TiSi2C3 (I-4m2, tetragonal) by GGA-PBEsol → compression modulus 200 GPa
Zr2TaC2N (P-3m1, trigonal) by r²SCAN → compression modulus 274 GPa
GaB3P4 (P-43m, cubic) by GGA-PBE → compression modulus 131 GPa
CaMg3S4 (Pm-3m, cubic) by GGA-PBEsol → compression modulus 73 GPa
zinc-blende GaP (F-43m), +1% biaxial strain in the (001) plane by GGA-PBEsol → compression modulus 81 GPa; vs measured: unstrained GaP (zincblende, F-43m): bulk modulus 88.7 GPa
Nb2ZrCN2 (P3m1, trigonal) by GGA-PBEsol → compression modulus 302 GPa
MoTiGe2Si2 (F222, orthorhombic) by r²SCAN → compression modulus 156 GPa
antiperovskite Sc3InC (Pm-3m) by PET-OMAD-S (machine-learned potential) → compression modulus 99 GPa
InB3N4 (P-43m), +0.75% biaxial strain in the (001) plane by GGA-PBEsol → compression modulus 268 GPa
Al2TaRu3 (P4/mmm, tetragonal) by GGA-PBEsol → compression modulus 237 GPa
AuAgZn2 (Fm-3m) by PET-OMAD-S (machine-learned potential) → compression modulus 119 GPa
TaNb3 (Fm-3m, cubic) by GGA-PBEsol → compression modulus 189 GPa
CdHgS2 (Cm, monoclinic) by PET-OMAD-S (machine-learned potential) → compression modulus 60 GPa
cubic Laves phase ScAl2 by GGA-PBEsol → compression modulus 93 GPa
KLaS2 (R-3m) by PET-OMAD-S (machine-learned potential) → compression modulus 37 GPa
LaZn (Pm-3m, cubic), pressure: 4 GPa by GGA-PBEsol → compression modulus 69 GPa
MoSiC2 (R3m, rhombohedral) by GGA-PBEsol → compression modulus 224 GPa
stishovite (silica) (P42/mnm, tetragonal) by GGA-PBEsol → compression modulus 292 GPa; vs measured: bulk modulus 300 GPa (stishovite, isothermal)
Ta2VB6 (R-3m, rhombohedral) by GGA-PBE → compression modulus 295 GPa
ilmenite-type LiNbO3 (R-3) by GGA-PBEsol → compression modulus 89 GPa; vs measured: LiNbO3 (R3c): bulk modulus 112 GPa
cubic BAs (F-43m), +1.2% biaxial strain in the (110) plane by GGA-PBEsol → compression modulus 129 GPa; vs measured: unstrained BAs (zinc blende, F-43m): bulk modulus 148 GPa
half-Heusler NbRuSb by PET-OMAD-S (machine-learned potential) → compression modulus 167 GPa
GaAl2P2Sb (Cm, monoclinic) by PET-OMat-S (machine-learned potential) → compression modulus 66 GPa
CsCl-type MgAg by GGA-PBEsol → compression modulus 73 GPa; vs measured: bulk modulus 65.5 GPa (beta', single crystal, 300 K, from single-crystal elastic constants)